DFT results

formula & space group & case & experimental value & functional & result \\
\hline
high quartz (silicon(IV) oxide) & - & - & SiO2 (P42/mnm): optical gap = 8.75 eV (single crystal, 290 K, optical absorption threshold) & DFT (PBE) & calculated E$_{g}$^dir 5.845 eV \\
PdPt$_{2}$ & Immm & fixed PdNi$_{2}$ cell & - & DFT (PBE) & DOS within ~0.2 eV of E$_{F}$ 1.278 states/eV per atom; average Fermi velocity 4.479 10⁵ m/s \\
Cd$_{2}$HgS$_{2}$Se & P3m1 & (0001) biaxial strain, ε$_{∥}$ = +1.6%, ε$_{⊥}$ = 0 & - & DFT (PBE) & strain-induced change in total energy 4.223 meV/atom; average of the two in-plane principal stresses (tension taken as positive) 1.680 GPa \\
Al$_{2}$B$_{3}$N$_{3}$P$_{2}$ & Cm & under an applied pressure of 15 GPa & - & SevenNet-0 (machine-learned potential) & V/N 8.9 Å3/atom \\
NbSSe & P-3m1 & - & - & DFT-LDA & DOS within ~0.2 eV of E$_{F}$ 0.881 states/eV per atom \\
Ni$_{2}$Pd & Immm & antiferromagnetic order between adjacent (110) planes & - & DFT (PBE) & largest atomic spin magnetic moment 0.390 μ_B; total energy relative to the FM-initialised calculation 67.59 meV per Ni atom \\
InNiSb2 & P-4m2 & - & - & DFT (PBEsol) & Debye characteristic temperature from elastic data 121.5 K \\
TaW & R$\bar{3}$m & - & - & MS2 & DOS within ~0.2 eV of E$_{F}$ 0.886 states/eV per atom; average Fermi velocity 5.828 10⁵ m/s; total-energy difference E − E_Cmmm 414.1 meV/atom \\